Compound	Space group	Theory	Result	expt.
TlNaO	P4/nmm	HSE06	theoretical lowest direct bandgap 1.40 eV; theoretical density 6.74 g/cm3; formation energy with respect to competing phases 121 meV/atom	-
CoTi$_{3}$B$_{2}$	Pmm2	r2SCAN	E$_{form}$ -0.69 eV atom⁻¹	-
PbMgLi$_{2}$	F-43m	r2SCAN	average volume per atom 20.2 Å³/atom	PbMgLi2 (Fm-3m): volume = 19.49 Å³/atom (diffraction)
Li2MnHfF8	I-4	spin-polarised G0W0 from HSE06	E(lowest unoccupied d) − E$_{CBM}$ (G₀W₀/HSE06) 0.00 eV	-